Static dielectric constant: calculated and measured

green phase BaYb2CuO5: calculated: B3LYP 19.5 | lab: 7.9 (ceramic, microwave frequency)
alpha-MnSe (Fm-3m): calculated: r2SCAN and HSE06 24.3 | lab: 22.6 (α, infrared reflectivity dispersion analysis)
ErCrO3 (Pnma): calculated: r2SCAN+U and HSE06 15.4 | lab: 23 (polycrystal, impedance spectroscopy)
baryte (BaSO4): calculated: PBE0 13.7; LDA 11.6; r2SCAN+D4 10.5; r2SCANh 10.7; GGA-PBEsol 14.2; HSE 14; r2SCAN+D3 10.3; r²SCAN 11 | lab: 12.25 (principal axis II); 7.65 (barite, single crystal, principal axis 1); 7.7 (barite, single crystal, principal axis 3); 7.3 (barite, powder, mineral filler grade)
Pb4FeSb6S14 (P21/c): calculated: r2SCAN+rVV10, with PBEsol+U's ε∞ 45.6; r2SCAN+D4, with PBEsol+U's ε∞ 46.4 | lab: 50 (jamesonite, 295 K, at 24 GHz)
hardystonite (Ca2ZnSi2O7): calculated: HSE 11.7; BLYP 13.7; GGA-PBEsol 12.1; PBE0 11.6; r²SCAN 10.8; GGA-PBE 13.1; LDA 11; r2SCAN+D3 10.3 | lab: 11 (polycrystal, microwave measurement)
Bi2S3 (Pnma): calculated: HSE06+D3 64.8 | lab: 100 (single crystal)
MnTiO3-I: calculated: PBEsol+U 23.2; r2SCAN+U, with HSE06's ε∞ 21.2 | lab: 20.4 (ceramic, at microwave frequency)